Benchmark for CaCu3Ti4O12 (Im-3)

Bulk modulus
- calculated, HSE06: 232 GPa
- calculated, PBEsol: 223 GPa
- calculated, r2SCAN: 228 GPa
- calculated, r²SCAN+U: 227 GPa
- experiment: 212 GPa (powder, energy-dispersive X-ray diffraction to 46 GPa at room temperature)

Direct gap
- calculated, PBEsol: 0.44 eV
- calculated, r²SCAN+U: 1.99 eV
- calculated, r2SCAN: 1.29 eV
- calculated, HSE06: 3.33 eV
- experiment: 2.2 eV (smallest direct gap, powder, optical absorption at room temperature)

Volume
- calculated, HSE06: 10.03 Å³/atom
- calculated, PET-OMat-S (machine-learned potential): 10.36 Å³/atom
- calculated, r²SCAN+U: 10.13 Å³/atom
- calculated, r2SCAN: 10.08 Å³/atom
- calculated, PBE: 10.38 Å³/atom
- calculated, SevenNet-0 (machine-learned potential): 10.36 Å³/atom
- calculated, PBEsol: 9.98 Å³/atom
- experiment: 10.01 Å³/atom (diffraction)
- experiment: 10.15 Å³/atom (diffraction)